DFT results

## K3SbS4 in I-43m
HSE06 results
calculated minimum direct band gap: 3.50 eV

## hafnium zirconium oxide HfZr2O in P6_3/mmc
r²SCAN results
ρ: 8.82 g/cm^3
energy above the lowest-energy combination of other phases: 124 meV atom⁻¹
cohesive energy: 6.53 eV/atom
electronic density of states at the Fermi level N(EF): 0.77 per eV per atom

## bismuth tantalum sulfide BiTaS2 in P6_3/mmc
r²SCAN results
calculated bandgap: 0.0 eV

## hexagonal perovskite BaNiO3
r²SCAN results
calculated minimum direct band gap: 1.73 eV

## Mg4AuHg intermetallic in Pmc2_1
r²SCAN results
spectral bandwidth of optical hyperbolicity: 0.00 eV
C*: 1
lightness L*: 90
CIE a*: 0.00
CIE b*: 1
minimum ħω_p over polarizations: 5.57 eV

## hafnium zirconium technetium hydride Hf2Zr2TcH in I-4m2
a learned potential, which relaxed it where DFT didn't results
volume from machine-learning force field relaxation without DFT refinement: 17.72 Å³/atom
formation energy E_f from a purely MLIP-based relaxation: -0.256 eV/atom
energy above hull after MLIP-only relaxation: 65 meV atom⁻¹

## AcHO in P-43m
r²SCAN results
net magnetization: 0.0 μ_B/atom

## magnesium gallium telluride MgGa2Te4 in I-42m
r²SCAN results
optical dielectric constant: 8.05

## Ti3C2O2 in R-3m
r²SCAN+rVV10, from the Fermi surface results
average Drude plasma frequency: 2.12 eV

## SbBO3 in R3c
r²SCAN results
net magnetization: 0.0 μ_B/atom

## potassium sodium lutetium fluoride KNaLuF5 in C2/m
r²SCAN+rVV10 results
cell volume per atom: 15 Å³/atom

## LiMg2Sn2 in I4/mmm
PBE results
net magnetization: 0.0 μ_B/atom

## LaAcO2Te in Cmcm, Sr_La
the study of a defect (r²SCAN, against HSE06's band edges) results
defect formation energy for a midgap Fermi level, minimized over the allowed atomic chemical potentials: -0.71 eV

## PbNb2CF2 in P-3m1
PBEsol results
ρ: 7.63 g/cm^3
electronic density of states at the Fermi level N(EF): 0.32 per eV per atom

## LuInAl2 intermetallic in P4/mmm
r²SCAN results
ρ: 7.21 g/cm^3
cohesive energy: 3.86 eV/atom
electronic density of states at the Fermi level N(EF): 0.325 per eV per atom

## potassium aluminum fluoride KAlF4 in Cm
HSE06 results
calculated minimum direct band gap: 9.38 eV

## rock-salt MnO in Fm-3m
r²SCAN results
cell volume per atom: 11 Å³/atom
expt.: volume = 10.98 Å³/atom (diffraction)

## lithium silicide LiSi8 in Imm2
r²SCAN results
cell volume per atom: 18 Å³/atom

## Ca2Pd intermetallic in I4/mmm, wavelength: 633, thickness: 10
PBEsol results
CIE b*: 15
C*: 15
integrated solar absorptance A_sol of an optically flat surface: 31 %
luminous transmittance T_lum at a film thickness of 10 nm: 57 %
spectral bandwidth of optical hyperbolicity: 0.00 eV

## W2KrS4 in P-6m2
r²SCAN+rVV10 results
calculated bandgap: 1.8 eV

## CsV3O6(SeO3)2 in P6_3
r²SCAN results
static dielectric constant ε0: 11

## Sc4Se3S in R-3m
r²SCAN results
calculated bandgap: 0.0 eV

## SnMoO3F2 in P1, gap: G0W0, wavelength: 589, thickness: 500
r²SCAN results
calculated Kane energy parameter of the lowest vertical band-to-band transition: 0.32 eV

## Pt7Cu2AgAlO2 in R3m
r²SCAN+rVV10 results
cell volume per atom: 13 Å³/atom

## B1 HfC
r²SCAN results
ρ: 12.66 g/cm^3
cohesive energy: 8.07 eV/atom
electronic density of states at the Fermi level N(EF): 0.12 per eV per atom
expt.: density = 12.76 g/cm³ (cubic, theoretical density), cohesive energy = 7.985 eV per atom (NaCl-type)

## lithium iodide LiI in P4/nmm
HSE06+D3 results
cell volume per atom: 28 Å³/atom
expt.: LiI (Fm-3m): volume = 27.00 Å³/atom (diffraction)

## Li2MgSiS4 in I-4
r²SCAN results
TDDFT absorption depth at 30.4 nm: 463.0 nm
TDDFT absorption depth at 58.4 nm: 25.0 nm
reflectance at a wavelength of 30.4 nm from time-dependent density functional theory: 0.14 %
reflectance at a wavelength of 58.4 nm from time-dependent density functional theory: 6.2 %
absorption length ratio L_abs(30.4 nm)/L_abs(58.4 nm): 18.5

## calcium palladium arsenide CaPd2As2 in I4/mmm
r²SCAN+rVV10 results
calculated bandgap: 0.0 eV
expt.: band gap = 0 eV (a metal, no gap)

## SrTeO3 in P2_1/m
r²SCAN results
net magnetization: 0.0 μ_B/atom

## Au4HgTl2 in R-3m
r²SCAN results
net magnetization: 0.0 μ_B/atom

## thallium scandium chloride Tl3ScCl6 in P2_1/c
r²SCAN results
cell volume per atom: 30 Å³/atom

## SO3 in P2_1/c
r²SCAN results
optical dielectric constant: 2.43